Computed values

* BaSrHf2O6 [Fm-3m]: r²SCAN mean electron mass 0.48 electron masses
* KSnSb [P6_3mc]: GW (G0W0@PBE) calculated band gap 0.4 eV [measured: optical gap 0.54 eV (from a Tauc plot for an indirect gap, at an unstated temperature, by diffuse reflectance)]
* tungsten telluride, free-standing 2D crystal, two stacked monolayers, same orientation, tellurium over hollow sites: HSE (remark: doubtful) electron affinity 3.4 eV
* cadmium(II) fluoride, free-standing 2D crystal, bilayer, 0° twist, F over deeper-lying F: PBE+D3(BJ) electron affinity 5.4 eV
* BiAlO3 [R3m]: GGA-PBEsol volume 11 Å³ per atom
* MgCd3Se4 [P-43m]: GGA-PBE hole mass (harmonic mean over directions) 0.254 m_e
* Heusler TiCo2Sn: DFT-LDA density of states within about 0.4 eV of the Fermi level 0.732 states/eV per atom, spin polarisation near the Fermi level -2.79 %, largest spin moment on one atom 0.834 μB [measured: ordered moment 1.03 μB (for Co, Moment per Co)]
* BaCaZrNbO6 [Amm2], (2,2) superlattice: GGA-PBE density of states within about 0.4 eV of the Fermi level 0.147 states/eV per atom